DFT results

AlB3N2As2 in Pmm2 by DFT (LDA) → volume per atom 13 Å^3/atom
La$_{2}$FeAl$_{3}$ in R$\bar{3}$m by DFT (PBE) → volume per atom 21 Å^3/atom
YSn$_{3}$ in Fm$\bar{3}$m by DFT (PBEsol) → volume per atom 27 Å^3/atom
Zn$_{5}$S$_{3}$SeTe in Imm2 by vdW-DF-cx → volume per atom 22 Å^3/atom
wurtzite HgTe in P63mc by DFT (r2SCAN) → volume per atom 36 Å^3/atom; vs measured: HgTe (F-43m): volume = 33.50 Å³/atom (diffraction)
BaSrZrTiO6 in Pmmm by DFT (PBE) → volume per atom 14 Å^3/atom
MnFe$_{2}$PdNi$_{8}$ in P4mm, ε_[001] = +0.75%, uniaxial by DFT (PBE) → volume per atom 12 Å^3/atom
InBP$_{2}$ in P3m1 by PET-OMat-S (machine-learned potential) → volume per atom 18 Å^3/atom
Rb2ZrF6 in P-3m1 by DFT (PBE) → volume per atom 19 Å^3/atom; vs measured: volume = 17.60 Å³/atom (diffraction)
cubic STO, ε_[111] = +2.4%, uniaxial by DFT (PBEsol) → volume per atom 12 Å^3/atom; vs measured: unstrained SrTiO3 (Pm-3m): volume = 11.91 Å³/atom (diffraction)
Al$_{2}$AsSb in R3m, -1.5% isotropic strain within the (0001) plane by DFT (r2SCAN) → volume per atom 26 Å^3/atom
Zr$_{3}$Nb$_{3}$C$_{4}$ in P3m1, P = 5 GPa by DFT (r2SCAN) → volume per atom 14 Å^3/atom
TaNiH in Amm2 by DFT (PBEsol) → volume per atom 10 Å^3/atom
Ti$_{4}$CdAlC$_{2}$ in P$\bar{6}$m2, +0.8% isotropic strain within the (10$\bar{1}$0) plane by PET-OMAD-S (machine-learned potential) → volume per atom 14 Å^3/atom
Hf$_{3}$Sb$_{2}$S$_{3}$ in P$\bar{6}$2m by DFT (PBE) → volume per atom 23 Å^3/atom
TiTaNbCo$_{9}$ in P4mm, -1% isotropic strain within the (001) plane by PET-OMat-S (machine-learned potential) → volume per atom 12 Å^3/atom
trigonal WVS3Te in P3m1 by PBE+D3(BJ) → volume per atom 18 Å^3/atom
CoCu3Al8 in C2 by DFT (PBE) → volume per atom 15 Å^3/atom
TaMoS$_{3}$Se in P3m1 by PBE+D3(BJ) → volume per atom 19 Å^3/atom
RbAgO in I4/mmm, initial space group I$\bar{4}$m2 by PET-MAD-S 1.6 (machine-learned potential) → volume per atom 24 Å^3/atom; vs measured: volume = 23.74 Å³/atom (diffraction)
InAlN$_{2}$ in I$\bar{4}$2d, +2.4% isotropic strain within the (001) plane by DFT (PBEsol) → volume per atom 13 Å^3/atom
Ni2Al in P-3m1 by PET-OMAD-S (machine-learned potential) → volume per atom 11 Å^3/atom
YbMn$_{2}$SbBi in P3m1 by MACE-MPA-0 (machine-learned potential) → volume per atom 26 Å^3/atom
Cu$_{2}$GaAlO$_{4}$ in P$\bar{3}$m1 by WC → volume per atom 10 Å^3/atom
Pb$_{2}$SnTiO$_{6}$ in P4/mmm by DFT (r2SCAN) → volume per atom 13 Å^3/atom
lonsdaleite silicon, -0.5% isotropic strain within the (10$\bar{1}$0) plane by DFT (LDA) → volume per atom 19 Å^3/atom; vs measured: unstrained Si (Fd-3m): volume = 20.02 Å³/atom (300 K, diffraction)
HfMoN2 in P63/mmc, at 4 GPa by revPBE+SOC → volume per atom 11 Å^3/atom
strontium nitride chloride in R$\bar{3}$m, -3% isotropic strain within the (0001) plane by DFT (PBE) → volume per atom 23 Å^3/atom; vs measured: unstrained Sr2NCl (R-3m): volume = 22.81 Å³/atom (diffraction)
Sn$_{2}$ZrNbO$_{6}$ in R3m by MACE-MPA-0 (machine-learned potential) → volume per atom 15 Å^3/atom
hafnium germanate in Cmmm by DFT (PBE) → volume per atom 11 Å^3/atom; vs measured: HfGeO4 (I41/a): volume = 10.34 Å³/atom (diffraction)
SrSnO$_{2}$ in P4mm by PET-OMat-S (machine-learned potential) (remark: doubtful: it relaxed to a cell whose proportions differ from the given one's by over 8%) → volume per atom 19 Å^3/atom
InGa3Te4 in P3m1 by SevenNet-0+D3(BJ) (machine-learned potential) → volume per atom 31 Å^3/atom